Within PBEsol, the (11-20) surface of LiPd (space group P-6m2) (9.6-Å-thick slab) is found to have a computed band gap of 0.00 eV.

The (010) surface of GeO4Sn (space group P21/c) (7.4-Å-thick slab) was studied in HSE06@PBE, where its computed band gap equals 2.51 eV.

Ca2TiMn2O8 (space group C2/m) was studied in PBEsol, where its computed band gap equals 0.99 eV.

Within PBEsol, the (11-20) surface of MoNiP2 (space group P63/mmc) (5.0-Å-thick slab) is found to have a computed band gap of 0.00 eV.

Within rSCAN, the (100) surface of CaNa5P3Sr (space group I-4m2) (7.4-Å-thick slab) (remark: doubtful: the cell's symmetry or starting geometry may have kept it from a lower structure) is found to have a computed band gap of 0.00 eV.

A sheet of Mo2S3Se (space group Cm) (1 layer) was studied in HSE06@PBE, where its computed band gap equals 2.23 eV. In the lab, Mo2S3Se (alloy, P63/mmc) shows an optical gap of 1.79 eV (1 layer, photoluminescence).

Within r2SCANh, a two-dimensional (2D) nanosheet of S4SnZr (space group P2/m) (N = 2 layers) is found to have a computed band gap of 1.05 eV.

Within HSE06, Ag2HN (space group R3m) is found to have a computed band gap of 0.00 eV.

Ba2Si6Sr (space group P-3m1) was studied in PBEsol, where its computed band gap equals 0.00 eV.

The (100) surface of GeO4Si (space group Cmmm) (6.1-Å-thick slab) was studied in PBE0@PBE, where its computed band gap equals 6.05 eV.

Cl6Cs2GaLi (space group R-3m) was studied in PBE+D3(BJ), where its computed band gap equals 3.17 eV.

Within PBE0@PBE, the (11-20) surface of BaHfS3 (space group P3m1) (8.9 Å film) is found to have a computed band gap of 3.47 eV.

Zn2STe (space group P3m1) was studied in LAK, where its computed band gap equals 1.03 eV. In the lab, ZnS0.5Te0.5 (alloy) shows a band gap of 2.36 eV.

A two-dimensional (2D) nanosheet of beta-gallium selenide (space group P63/mmc) (N = 2 layers) was studied in PBE0@PBE, where its computed band gap equals 2.91 eV. When GaSe (P63/mmc) is measured, the band gap is 3.0 eV (film, doped, 2 layers, 77 K, scanning tunnelling spectroscopy).

The (100) surface of BVS4 (space group I-4) (10.1 Å film) was studied in PBE (remark: doubtful: the gap is so narrow that the bands may be crossed or inverted), where its computed band gap equals 0.11 eV.

A slab model of the (0001) surface of silver (Ag) (approx. thickness 7 Å, In instead of the outermost Ag) was studied in WC, where its computed band gap equals 0.00 eV.

Within HSE06, zinc-blende SiGe (space group F-43m) is found to have a computed band gap of 1.11 eV. Measurements on Si0.5Ge0.5 (alloy, amorphous) find an optical gap of 1.43 eV (film, hydrogenated a-Si,Ge:H, about 50 at.% Ge, magnetron sputtered, Tauc plot).

Within PBEsol, the (100) surface of Si2Sn (space group I41/amd) (slab thickness 6.1 Å, H-passivated) is found to have a computed band gap of 0.81 eV.

Within HSE06, MgO3Zn2 (space group Cmc21) is found to have a computed band gap of 3.17 eV. Measurements on MgO3Zn2 (alloy, P63mc) find a band gap of 3.99 eV (film, optical transmission).

lithium bismuthate (LiBiO3) (space group R-3c) was studied in HSE06@PBE, where its computed band gap equals 1.67 eV. Experiment gives LiBiO3 (Pccn) an optical gap of 1.7 eV (diffuse reflectance).

Within PBE0@PBE, a two-dimensional (2D) nanosheet of Ga2SeTe (space group P-3m1) (N = 3 layers) is found to have a computed band gap of 2.02 eV. In the lab, GaTe0.5Se0.5 (alloy, monoclinic, C2/m) shows a band gap of 1.8 eV (nanostructure, photoluminescence).

AlBP2 (space group Imm2) was studied in PBE+D3(BJ), where its computed band gap equals 0.00 eV.

The (111) surface of fluorite CdF2 (space group Fm-3m) (9.5 Å film) was studied in PBE0@PBE, where its computed band gap equals 5.90 eV. Experimentally, bulk CdF2 (Fm-3m) has a band gap of 8.0 eV (approximate value).

Al3Ga2InN6 (space group P31m) was studied in r2SCAN+D3(BJ), where its computed band gap equals 2.68 eV.